trigonal cuprous phosphate (P$\bar{3}$m1) by DFT-r2SCAN (remark: doubtful) => reciprocal of the direction-averaged inverse hole effective mass 2.547 m0
SrCu3Ag2 (P6/mmm) by DFT-r2SCAN => E$_{form}$ -0.04 eV per atom
tetragonal CaGa$_6$ intermetallic (P4/mmm) by DFT (LDA) => D(E) averaged from about 0.2 eV below to about 0.2 eV above E$_F$ 0.311 states/eV per atom
triclinic ZnBeIBr$_3$ (P1) by SevenNet-l3i5+D3(BJ) (machine-learned potential) => modulus of rigidity (Hill average) 5.29 GPa, aggregate Young's modulus Y (VRH) 13.75 GPa, ω$_{max}$(Γ) of the simulation cell 485.7 cm⁻¹, energy relative to the composition-weighted average of BeZnI$_4$ and BeZnBr$_4$ in their I222 forms 3.517 meV per atom, ν$_{VRH}$ 0.301
rocksalt strontium monoxide, uniaxial strain ε = -0.5% along [110] by mBJ => calculated energy gap 4.91 eV; vs lab value: unstrained SrO (Fm-3m): band gap 5.7 eV
orthorhombic Ca$_2$ScSe$_3$ (calcium scandium selenide) (Immm) by DFT-HSE06 => θ$_D$ from the mean sound velocity 358.7 K
orthorhombic ordered Ba$_{0.5}$Sr$_{0.25}$Ca$_{0.25}$O$_2$ (Immm) by DFT-HSE06 => calculated energy gap 4.34 eV
tetragonal Sc$_3$CoPt$_2$ intermetallic (P4/mmm) by DFT-PBEsol => magnetic moment per atom 0.09 μB per atom
orthorhombic Ba$_2$SrCdS$_4$ (barium strontium cadmium sulfide) (Cmmm) by DFT-r2SCAN => E$_{form}$ -1.90 eV per atom
tetragonal AgYPd$_2$ intermetallic (P4/mmm) by TM => E$_{form}$ -0.53 eV per atom
BaSr5SSe3Te2 (Cm) by DFT-r2SCAN => E$_{form}$ -2.26 eV per atom
hexagonal ordered Si$_{0.5}$Ge$_{0.5}$ (P$\bar{6}$m2), under 1.5 GPa pressure by DFT-PBEsol => calculated minimum direct band gap 0.511 eV
GaAl3N4 (Cm) by DFT-PBEsol (remark: without LO-TO splitting) => maximum zone-center phonon frequency (no LO-TO splitting) 711 cm⁻¹
rhombohedral ordered In$_{0.2}$Al$_{0.8}$P (R3m), biaxially strained by +1% in the (0001) plane by vdW-DF3-opt2 => calculated energy gap 1.18 eV
tetragonal Ba$_3$MgAg$_2$ intermetallic (P4/mmm) by DFT (LDA) => D(E) averaged from about 0.2 eV below to about 0.2 eV above E$_F$ 1.029 states/eV per atom
rhombohedral InGaMgO$_4$ (indium gallium magnesium oxide) (R3m) by evGW0@r2SCAN => calculated minimum direct band gap 4.095 eV
orthorhombic Ga$_2$CaS$_2$Se$_2$ (Cccm) by SevenNet-l3i5 (machine-learned potential) => lowest q = 0 optical phonon frequency ν$_{opt}$ (minus sign if imaginary) 46.35 cm⁻¹
monoclinic TiRhCu intermetallic (C2/c), biaxially strained by +3% in the (010) plane by MACE-MPA-0 (machine-learned potential) => V/N 14.7 A^3/atom
Sc2Al3AgSe8 (Imm2) by SCAN+rVV10 => V/N 23.0 A^3/atom
In7N3Sb4 (R3), at 2 GPa by DFT-PBEsol => lowest q = 0 optical phonon frequency ν$_{opt}$ (minus sign if imaginary) 36.58 cm⁻¹
rhombohedral ordered In$_{0.6}$Al$_{0.4}$P$_{0.4}$Sb$_{0.6}$ (R3m) by MACE-MPA-0 (machine-learned potential) => lowest q = 0 optical phonon frequency ν$_{opt}$ (minus sign if imaginary) 27.70 cm⁻¹
hexagonal Hf$_2$In intermetallic (P6$_3$/mmc) by DFT (LDA) => V/N 20.3 A^3/atom
trigonal Ga$_2$InTeSe$_2$ (P3m1), biaxially strained by +2.4% in the (0001) plane by rVV10 => E$_{strained}$ − E$_{unstrained}$ 7.714 meV per atom, average in-plane stress (σ$_{xx}$ + σ$_{yy}$)/2 (tensile > 0) 1.694 GPa
TiNbVW (F-43m), at 6 GPa by MACE-MPA-0 (machine-learned potential) => lowest q = 0 optical phonon frequency ν$_{opt}$ (minus sign if imaginary) 167.5 cm⁻¹